Calculated properties

Compound, Space group, System, Theory, Remark, Result, observed
LuYCo8C8, P-4m2, -, GGA-PBE, -, magnetic moment 0.00 μB per atom, -
Li2TaNbO6, P4/m, at 8 GPa, mBJ, -, calculated band gap 3.23 eV, -
KCdSb, P4/nmm, -0.75% uniaxial strain along [110], r²SCAN, -, lattice constant a 4.811 Å; lattice constant c 8.310 Å; density 4.718 g/cm³; mean distance to the nearest neighbour 3.169 Å; shortest distance from Sb to its first shell of neighbours 2.974 Å; longest distance from Sb to its first shell of neighbours 2.974 Å, "unstrained KCdSb (tetragonal, P4/nmm): a = 4.778, c = 8.277 Å (powder XRD)"
Ta2O5, Cmmm, -, r²SCAN, -, energy relative to the Pmm2 structure -27.97 meV/atom, -
SrMgOTe, Cmcm, -, GGA-PBE, -, density 4.521 g/cm³; mean distance to the nearest neighbour 2.408 Å; lattice constant a 4.378 Å; lattice constant b 13.77 Å; lattice constant c 6.228 Å; mean distance from the Mg site to its 2 nearest neighbours 1.934 Å, -
Hf2WRuN4, Pmmm, -, SCAN, -, density of states within about 0.2 eV of the Fermi level 0.438 states/eV per atom, -
InGa3Te4, P3m1, -, PBE+D3, -, formation energy -0.34 eV per atom, -
KGe3P3, Pmc2_1, +2.4% biaxial strain in the (001) plane, PET-MAD-S 1.6+D3(BJ) (machine-learned potential), -, volume 25.8 Å³ per atom, -
LaLuO3, R-3c, -, PW91, -, formation energy -3.52 eV per atom, -
RbZr2PCl6, P4/mmm, -, PET-OMat-S (machine-learned potential), -, elastic constant C11 85.20 GPa; elastic constant C12 10.92 GPa; elastic constant C13 14.32 GPa; elastic constant C33 78.72 GPa; elastic constant C44 -0.11 GPa, -
SnSi3Ge4, Amm2, "+2.4% biaxial strain in the (001) plane, other dimensions held", GFN1-xTB (tight binding), -, "energy relative to the unstrained cell 12.90 meV/atom; mean in-plane stress, positive in tension 3.319 GPa", -
Hg2BiBr, R3m, -, PBE+D3(BJ), -, volume 37.1 Å³ per atom, -
AuCuSn2, C2/m, -, GGA-PBEsol, -, density of states within about 0.4 eV of the Fermi level 0.367 states/eV per atom, -
BaSnGe3O9, P-6c2, +1.2% biaxial strain in the (10-10) plane, GGA-PBEsol, -, volume 15.5 Å³ per atom, unstrained BaSnGe3O9 (P-6c2): volume = 15.04 Å³/atom (diffraction)
BaLaAl2Ge2, Pmm2, -, GGA-PBEsol, -, density of states within about 0.2 eV of the Fermi level 0.382 states/eV per atom, -
TaPO5, C2/c, -, mBJ, -, calculated smallest direct gap 4.998 eV, -
AgPd, P3m1, -1.2% biaxial strain in the (11-20) plane, GGA-PBE, -, lattice constant a 2.830 Å; lattice constant c 9.263 Å; density 10.94 g/cm³; mean distance to the nearest neighbour 2.807 Å; shortest distance from Pd to its first shell of neighbours 2.787 Å; longest distance from Pd to its first shell of neighbours 2.885 Å, -
ordered Cd0.5Hg0.5Te, P3m1, -, Stillinger-Weber (force field), -, volume 33.8 Å³ per atom, -
MnAuAl4, I422, -, optB88-vdW, -, density of states within about 0.2 eV of the Fermi level 0.429 states/eV per atom; largest spin moment on one atom 2.006 μB, -
bcc Fe, Im-3m, -, GGA-PBE, -, magnetic moment 2.17 μB per atom, saturation moment per atom = 2.22 μB (from saturation magnetisation)
YPaO4, I4_1/amd, +3% biaxial strain in the (001) plane, GGA-PBEsol, -, "hole mass (harmonic mean over directions) 1.094 m_e; energy relative to the unstrained cell 29.73 meV/atom; mean in-plane stress, positive in tension 12.07 GPa", -
rock-salt ZnO, Fm-3m, -, r²SCAN, -, density 6.900 g/cm³; lattice constant a 4.279 Å, "density = 6.91 g/cm³ (rock salt), a = 4.28 Å (powder, energy-dispersive synchrotron X-ray diffraction)"
ordered PbS0.5Se0.5, R-3m, -, HSEsol, -, calculated smallest direct gap 0.633 eV, "PbS0.5Se0.5 (alloy, Fm-3m): band gap = 0.33 eV (300 K)"
AlB5N6, Amm2, at 2 GPa, rev-vdW-DF2, doubtful, hole mass (harmonic mean over directions) 1.148 m_e, -
NiAg2, I4/mmm, -, LAK, -, mean Fermi velocity 5.340 10⁵ m/s, -
ZrSiC2, P3m1, -, PET-OMat-S (machine-learned potential), -, formation energy -0.05 eV per atom, -
CoNiCu, Imm2, -, PET-OMat-S (machine-learned potential), -, shear modulus (Hill average) 75.12 GPa; Young's modulus (Hill average) 197.8 GPa; Poisson's ratio (Hill average) 0.316; longitudinal speed of sound in a polycrystal 5.571 km/s; transverse speed of sound in a polycrystal 2.887 km/s; elastic Debye temperature 431.0 K, -
Co4HfZrNi4, Cmmm, on the lattice of Co4HfZrSi4, r²SCAN, -, density of states within about 0.2 eV of the Fermi level 0.696 states/eV per atom; spin polarisation near the Fermi level -39.74 %; largest spin moment on one atom 1.679 μB, -
TiTa2C3, P-3m1, -, r²SCAN, -, calculated band gap 0.00 eV, -
ordered FeS0.5Se0.5, P2_1/m, -, GGA-PBEsol, -, formation energy -0.16 eV per atom, -
CdSnO3, C2/m, -2.4% uniaxial strain along [010], GGA-PBE, -, "energy relative to the unstrained cell 4.750 meV/atom; uniaxial stress, positive in tension -4.261 GPa", -
PdCuSn2, Pnnm, -, WC, -, volume 19.4 Å³ per atom, -